First-principles data

| Formula | Symmetry | System | Method | Result | observed |
|---|---|---|---|---|---|
| MnGa2GeN4 | Pmn21 | - | HSE06 | formation energy -0.45 eV per atom | - |
| HfSn | P213 | no spin | r²SCAN+rVV10 | volume 22.2 Å³ per atom | HfSn (P213): volume = 21.88 Å³/atom (diffraction) |
| Be4Si2C5 | P-3m1, #164 | - | linear response in r²SCAN | electron-phonon coupling λ 0.63 | - |
| calcium copper tin oxide (CaCu2SnO4) | C2/m, #12 | temperature: 300, mass of: Cu, mass: 197.0 | Boltzmann equation in PET-MAD, on a structure that the potential relaxed and DFT didn't, with Cu's mass set to 197 | mean lattice thermal conductivity at 300 K by the Boltzmann equation in a learned potential, with one element's mass changed 13.63 W/(m K); lattice thermal conductivity in its best direction at 300 K by the Boltzmann equation in a learned potential, with one element's mass changed 18.84 W/(m K); lattice thermal conductivity in its worst direction at 300 K by the Boltzmann equation in a learned potential, with one element's mass changed 8.97 W/(m K); ratio of the best direction's lattice thermal conductivity to the worst's at 300 K by the Boltzmann equation in a learned potential, with one element's mass changed 2.10; mean lattice thermal conductivity with one isotope of each element at 300 K by the Boltzmann equation in a learned potential, with one element's mass changed 14.14 W/(m K); mean width of the phonons, as a share of their frequency, at 300 K by the Boltzmann equation in a learned potential, with one element's mass changed 1.60 % | - |